Computed values

formula, space group, experiment, theory, result
sulvanite-type copper niobium sulfide, -, -, r2SCAN meta-GGA, density 4.15 g/cm^3; energy above the convex hull of competing phases -60 meV/atom; cohesive energy (E_coh) 4.45 eV/atom
cubic sodium antimonate, Fd-3m, volume 13.27 Å³/atom (diffraction), r2SCAN meta-GGA, mean atomic volume 13.5 Å^3/atom
Ta5Zn (201) surface, Cmmm, -, r2SCAN meta-GGA, surface energy γ 2.55 J m⁻²
CoGd16O40Si7, P1, -, r2SCAN meta-GGA, shear modulus of elasticity 55 GPa; elastic modulus (E) 146 GPa